Calculated properties

rhombohedral lanthanum silver oxide LaAgO2 (space group #166), +1% uniaxial deformation along [0001] / LDA (remark: without LO-TO splitting) / highest optical phonon frequency at Γ: 596 1/cm
rhombohedral BaTiO3 / WC / atomic volume: 12.8 Å3/atom [lab value: volume 12.84 Å³/atom (diffraction)]
trigonal ZrSi4C3Ge2 (space group #156) / PBEsol / atomic volume: 13.8 Å3/atom
MnFeNi6 (space group P4/mmm), -0.8% uniaxial strain along [001] / PET-OMat-S (machine-learned potential) / atomic volume: 11.1 Å3/atom
thiospinel CuIr2S4 / SCAN (remark: doubtful: it includes the strain energy of another functional's geometry) / enthalpy of formation: -0.47 eV atom⁻¹
molybdenum telluride MoTe2, two-dimensional structure / HSE06@PBE / calculated Eg: 1.62 eV
rhombohedral ruthenium tantalum oxide RuTa3O8 (space group #148) / PBEsol / enthalpy of formation: -2.26 eV atom⁻¹
orthorhombic ordered PbHf0.5Ti0.5Se3 (space group #25) / PBE+U (remark: doubtful) / directionally averaged hole effective mass (harmonic mean): 0.473 m_0
ordered Ge0.5Sn0.5S2, two-dimensional structure, lattice fixed to that of GeSnSe4 / PET-OMAD-S (machine-learned potential) / lowest zone-center optical phonon frequency (negative if imaginary): 83.19 1/cm
CaGaGeH (space group P3m1) / PBE / electron band mass: 0.21 m_0
ordered In0.5Ga0.5S0.5Se0.5, two-dimensional structure, uniaxial strain of +1.2% in the sheet plane, transverse to the shortest primitive vector / HSE06@PBE (remark: doubtful) / ionization potential: 6.57 eV
orthorhombic ordered AlP0.25As0.5Sb0.25 (space group #38) / GFN1-xTB (tight binding) / atomic volume: 22.4 Å3/atom
Re2S3Te (space group P3m1) / revPBE (remark: doubtful: it includes the strain energy of another functional's geometry) / enthalpy of formation: -0.05 eV atom⁻¹
orthorhombic lead mercury zinc telluride PbHg2ZnTe4 (space group #25) / PBE / atomic volume: 38.0 Å3/atom
monoclinic hafnium tungsten oxide HfWO4 (space group #7), (100) plane strained biaxially by -1.5% / PBE / unit-cell edge length a: 5.282 Å / b: 4.855 Å / lattice parameter c: 5.435 Å / mass per unit volume: 10.27 g/cm^3 / mean nearest-neighbour (NN) spacing: 1.990 Å / shortest center-to-vertex distance in the Hf coordination polyhedron: 2.026 Å
orthorhombic ordered HgS0.2Se0.6Te0.2 (space group #44) / PET-OMat-S (machine-learned potential) / atomic volume: 31.2 Å3/atom